Calculated properties

## L12 Pt3Fe [No. 221], -0.8% biaxial strain parallel to (001)
hybrid DFT (HSE06) results
remark: not the ground state
volume: 15 A^3/atom
experiment: unstrained Pt3Fe (Pm-3m): volume 14.42 Å³/atom (diffraction)